Computed values

SCAN predicts that SrAlGeH (P3m1) has an atomic volume of 19.4 Å³/atom. PBE predicts that defect chalcopyrite ZnGa2S4 (I-4) has an atomic volume of 21.9 Å³/atom. MACE-MPA-0 (machine-learned potential) predicts that Ga5As3Sb2 (Cm) (biaxial ε∥ = -1.2%, (001) plane) has an atomic volume of 25.7 Å³/atom. In the lab, LaScO3 (Pnma) at ambient pressure shows a volume of 13.31 Å³/atom (diffraction). PBE predicts that LaScO3 (C2/m) (at 12 GPa) has an atomic volume of 13.2 Å³/atom. PET-MAD-S 1.6 (machine-learned potential) gives the lead hafnium hydride PbHfH6 (C2/m) an atomic volume of 8.8 Å³/atom. CHGNet 0.3.0 (machine-learned potential) gives Ag2NiAl (P3m1) (at 2.5 GPa) an atomic volume of 15.1 Å³/atom. MACE-MPA-0+D3(BJ) (machine-learned potential) gives HfSnGe2O8 (Cmm2) (biaxial ε∥ = +0.75%, (001) plane) an atomic volume of 11.1 Å³/atom. r2SCAN predicts that NiIrCu intermetallic (I4mm) (under 3 GPa pressure) has an atomic volume of 12.1 Å³/atom. PBEsol gives ScNbSn4 intermetallic (I422) an atomic volume of 22.9 Å³/atom. r2SCAN+D4 predicts that cubic perovskite RbMgF3 (Pm-3m) has an atomic volume of 13.3 Å³/atom. Experiment gives AlCu (C2/m) a volume of 14.03 Å³/atom (diffraction). PBE predicts that AlCu (Pm-3m) has an atomic volume of 13.4 Å³/atom. r2SCAN gives Sc2In intermetallic (P63/mmc) an atomic volume of 23.1 Å³/atom. PBEsol predicts that Au2Ag3In3 (Pmm2) (-1.5% uniaxial strain along [100]) has an atomic volume of 18.6 Å³/atom. Experimentally, unstrained Cs2PdF6 (Fm-3m) has a volume of 20.25 Å³/atom (diffraction). PBEsol predicts that Cs2PdF6 (Fm-3m) (-1% uniaxial strain along [111]) has an atomic volume of 19.8 Å³/atom. revTPSS predicts that the scandium iron aluminum oxide Sc2FeAlO6 (P4/mmm) (under 12 GPa pressure) has an atomic volume of 9.2 Å³/atom. As measured, SrO (Fm-3m) has a volume of 17.18 Å³/atom (diffraction). PBEsol predicts that rock-salt SrO (Fm-3m) has an atomic volume of 16.9 Å³/atom.